DFT results

Measurements on MgZnO2 (alloy, P63mc) find a band gap of 4.5 eV (film). HSE12s gives MgZnO2 (space group I41/amd) a computed min. direct gap of 5.241 eV. HSE predicts that CdZn2S2Se (space group C222) (+1% biaxial strain in the (001) plane) has a computed min. direct gap of 1.792 eV, a total energy per atom referenced to zero strain of 1.413 meV/atom and an average in-plane stress (σ_xx + σ_yy)/2 (tensile > 0) of 1.095 GPa. When Cu2ZnSiTe4 (I-42m) is measured, the band gap is 1.47 eV (tetragonal). r2SCAN+D3(BJ) gives stannite Cu2ZnSiTe4 a computed min. direct gap of 0.573 eV. When MgCl2 (R-3m) is measured, the band gap is 9.2 eV. SOGGA11-X gives chloromagnesite (MgCl2) a computed min. direct gap of 8.910 eV. r2SCANh predicts that ordered AlAs0.4Sb0.6 (space group I-4m2) (biaxial ε_∥ = +1%, (001) plane) has a computed min. direct gap of 1.565 eV. r²SCAN gives SrCaGe (space group F-43m) (constrained to the SrCaSi lattice) a computed min. direct gap of 0.679 eV. GGA-PBEsol predicts that K2MgZnSTe2 (space group Cm) has a computed min. direct gap of 2.098 eV. PBE0 gives FePTe (space group P21/c) a computed min. direct gap of 2.720 eV. As measured, ZnS0.2Se0.8 (P63mc) has a band gap of 2.84 eV (nanostructure, UV-vis absorption edge). HSE gives ordered ZnS0.2Se0.8 (space group R3m) a computed min. direct gap of 2.470 eV. r²SCAN predicts that In5GaP4Sb2 (space group C222) has a computed min. direct gap of 0.382 eV. HSE predicts that GaAlAsSb (space group Pmm2) (biaxial ε_∥ = -1%, (001) plane) has a computed min. direct gap of 1.027 eV. In the lab, BP (F-43m) shows a smallest direct gap of 4.25 eV (film, photo- and electroreflectance). r2SCANh gives zinc-blende BP (space group F-43m) (-3.6% axial strain in the [001] direction) a computed min. direct gap of 3.818 eV, a total energy per atom referenced to zero strain of 16.49 meV/atom and a uniaxial stress (tension positive) of -12.37 GPa. HSE gives LiHTe (space group P21/m) a computed min. direct gap of 2.094 eV and a directional harmonic mean hole mass ⟨1/m_h*⟩⁻¹ of 0.437 m_e. rVV10 predicts that C2HgN2S2 (space group C2/m) (P = 1 GPa) has a computed min. direct gap of 2.041 eV. HSE gives ordered Ge0.3Si0.7 (space group R3m) (biaxial ε_∥ = +1.5%, (0001) plane) a computed min. direct gap of 1.454 eV, a total energy per atom referenced to zero strain of 6.244 meV/atom and an average in-plane stress (σ_xx + σ_yy)/2 (tensile > 0) of 3.118 GPa. HSE06+D3(BJ) gives ordered Ge0.5Si0.5C (space group P-6m2) a computed min. direct gap of 2.432 eV. AM05 predicts that Ca6Se3O2 (space group C2/m) (biaxial ε_∥ = +0.5%, (001) plane) (remark: doubtful: the gap is so narrow that the bands may be crossed or inverted) has a computed min. direct gap of 0.362 eV. r2SCAN+D3(BJ) gives Li2PbF6 (space group P-31m) a computed min. direct gap of 3.744 eV. HLE17 gives Cu2HgSiSeTe3 (space group Cm) (-1.2% axial strain in the [100] direction) a computed min. direct gap of 0.474 eV. HSE gives In2Ga2P3As (space group Cmm2) (constrained to the In2Ga2P3Sb lattice) a computed min. direct gap of 1.069 eV. r²SCAN predicts that Ba2LuPO6 (space group Fm-3m) has a computed min. direct gap of 5.249 eV. r²SCAN gives CsAlTe2 (space group Ama2) a computed min. direct gap of 2.684 eV. LDA predicts that CaMgAsBr (space group P4/nmm) has a computed min. direct gap of 1.477 eV. M06-SX predicts that GaBP2 (space group P3m1) (+1% axial strain in the [1-100] direction) has a computed min. direct gap of 1.800 eV.